Q: What does r2SCAN give for LaCo2B2 [I4/mmm] (-3% biaxial strain in the (001) plane, other dimensions held) (remark: without LO-TO splitting)?
A: The highest-frequency Γ mode without LO–TO splitting is 652 cm⁻¹.

Q: What does PBEsol give for Ni$_{8}$V$_{3}$Nb [#71] (-0.5% biaxial strain in the (001) plane) (remark: without LO-TO splitting)?
A: The highest-frequency Γ mode without LO–TO splitting is 291 cm⁻¹.

Task: estimate the r2SCAN result for Cu4Zn2Si2Se5S3 [P1] (+2.25% shear strain between [001] and [100]) (remark: without LO-TO splitting).
Answer: highest-frequency Γ mode without LO–TO splitting 480 cm⁻¹

Q: What does PBEsol give for Pd$_{5}$Ru [#189] (remark: without LO-TO splitting)?
A: The highest-frequency Γ mode without LO–TO splitting is 230 cm⁻¹.

Task: estimate the PBEsol result for RhCs$_{2}$ClBr$_{5}$ [#107] (remark: without LO-TO splitting).
Answer: highest-frequency Γ mode without LO–TO splitting 299 cm⁻¹

Q: What does PET-OMat-S (machine-learned potential) give for IrScSi$_{3}$ [#107] (on the lattice of YIrSi3) (remark: without LO-TO splitting)?
A: The highest-frequency Γ mode without LO–TO splitting is 414 cm⁻¹.

Task: estimate the r2SCAN result for ordered Si$_{0.5}$Sn$_{0.5}$ [#186] (+2% biaxial strain in the (0001) plane) (remark: without LO-TO splitting).
Answer: highest-frequency Γ mode without LO–TO splitting 347 cm⁻¹

Task: estimate the r2SCAN result for MgGeO$_{3}$ [#155] (remark: without LO-TO splitting).
Answer: highest-frequency Γ mode without LO–TO splitting 733 cm⁻¹
Experimentally, MgGeO3 (R-3) has a highest zone-centre phonon of 719 cm⁻¹ (powder, 293 K, Raman spectroscopy).

Task: estimate the r²SCAN+D3(BJ) result for Bi$_{3}$SbS$_{4}$Br$_{4}$ [#1] (+1.2% biaxial strain in the (100) plane) (remark: without LO-TO splitting).
Answer: highest-frequency Γ mode without LO–TO splitting 322 cm⁻¹

Task: estimate the MACE-MPA-0 (machine-learned potential) result for CrZnF$_{6}$ [#148] (+1.2% uniaxial strain along [0001]) (remark: without LO-TO splitting).
Answer: highest-frequency Γ mode without LO–TO splitting 565 cm⁻¹

Task: estimate the r²SCAN+D3(BJ) result for Zn$_{3}$CdS$_{3}$Se [#25] (remark: without LO-TO splitting).
Answer: highest-frequency Γ mode without LO–TO splitting 325 cm⁻¹

Q: What does r2SCAN give for AlIn$_{3}$Sb$_{2}$As$_{2}$ [#5] (remark: without LO-TO splitting)?
A: The highest-frequency Γ mode without LO–TO splitting is 331 cm⁻¹.

Q: What does r2SCAN give for CsRbHOI [Cm] (remark: without LO-TO splitting)?
A: The highest-frequency Γ mode without LO–TO splitting is 3793 cm⁻¹.

Task: estimate the PET-MAD-S 1.6+D3(BJ) (machine-learned potential) result for 3R-MoS$_{2}$ (+2% uniaxial strain along [1-100], other dimensions held) (remark: without LO-TO splitting).
Answer: highest-frequency Γ mode without LO–TO splitting 434 cm⁻¹
Experiment gives unstrained MoS2 (P63/mmc) a highest zone-centre phonon of 470 cm⁻¹ (300 K, infrared reflectivity).

Q: What does PBEsol give for InGaAl3N5 [Imm2] (remark: without LO-TO splitting)?
A: The highest-frequency Γ mode without LO–TO splitting is 775 cm⁻¹.

Task: estimate the PBEsol result for In$_{4}$ScLuS$_{8}$ [#12] (-3% biaxial strain in the (010) plane, other dimensions held) (remark: without LO-TO splitting).
Answer: highest-frequency Γ mode without LO–TO splitting 332 cm⁻¹

Q: What does MACE-MPA-0 (machine-learned potential) give for InGaBAlP$_{4}$ [#6] (-2.4% uniaxial strain along [001]) (remark: without LO-TO splitting)?
A: The highest-frequency Γ mode without LO–TO splitting is 516 cm⁻¹.

Task: estimate the rev-vdW-DF2 result for α-O [#12] (at 3 GPa) (remark: without LO-TO splitting).
Answer: highest-frequency Γ mode without LO–TO splitting 1561 cm⁻¹

Task: estimate the PBEsol result for Mg2La2Ag3AuAl2 [C2] (remark: without LO-TO splitting).
Answer: highest-frequency Γ mode without LO–TO splitting 283 cm⁻¹

Q: What does vdW-DF2 give for CdSr$_{4}$ [#221] (remark: without LO-TO splitting)?
A: The highest-frequency Γ mode without LO–TO splitting is 141 cm⁻¹.

Task: estimate the GFN1-xTB (tight binding) result for InGa$_{3}$NAs$_{3}$ [#38] (remark: without LO-TO splitting).
Answer: highest-frequency Γ mode without LO–TO splitting 297 cm⁻¹

Q: What does MACE-MPA-0 (machine-learned potential) give for NiFe2ZnN [P4/mmm] (remark: without LO-TO splitting)?
A: The highest-frequency Γ mode without LO–TO splitting is 534 cm⁻¹.

Q: What does PBEsol+D3 give for BaSiF$_{6}$ [#225] (remark: without LO-TO splitting)?
A: The highest-frequency Γ mode without LO–TO splitting is 713 cm⁻¹.

Q: What does HSE06 give for Cd3ZnSe4 [Amm2] (+1.2% shear strain between [010] and [100]) (remark: without LO-TO splitting)?
A: The highest-frequency Γ mode without LO–TO splitting is 193 cm⁻¹.